First-principles data

formula  space group  case  method  remark  semilocal EA [eV]  semilocal IP [eV]  experiment
(001) TeSe2O6 surface  P21/c  -  r²SCAN  the crystal distorts in a learned potential  3.85  6.11  -
(0001) ε-InSe surface  -  -  r2SCAN+rVV10  -  4.85  5.50  InSe (layered, R3m): electron affinity 4.45 eV (few layers)
(010) Li4CdZnIn4Se4S6 surface  Pmc21  -  r2SCAN+rVV10  -  4.23  5.77  -
(011) NaYP2S6 surface  P-1  -  r²SCAN  -  3.15  6.07  -
(010) columbite NiNb2O6 surface  -  -  r2SCAN+U+rVV10  about 0.9 eV less on a face of like energy  4.96  8.07  -
(11-20) Cd4ZnTe5 surface  R3m  -  r2SCAN+rVV10  -  4.13  5.38  -
(20-1) InSb3Te6 surface  P21/m  -  r2SCAN+rVV10  -  4.65  4.78  -
(11-1) Tl2HgCdInTa3O14 surface  C2/c  -  r2SCAN+rVV10  from the mean of two faces 0.4 eV apart  6.35  7.73  -
(100) Hg2SO3F4 surface  P21/c  -  r2SCAN+rVV10  -  6.44  8.32  -
(010) GaAlO3 surface  Pna21  -  r2SCAN+rVV10  -  3.95  8.33  -
Ba2Ca2Cu2Ga2O6SeS  Pmma  (111) surface  r2SCAN+rVV10  about 0.5 eV less on a face of like energy; the crystal distorts in a learned potential  2.91  3.91  -
(001) Ra2Ba2O(O2)3 surface  P4/nmm  -  r2SCAN+rVV10  from the mean of two faces 0.5 eV apart  1.46  3.59  -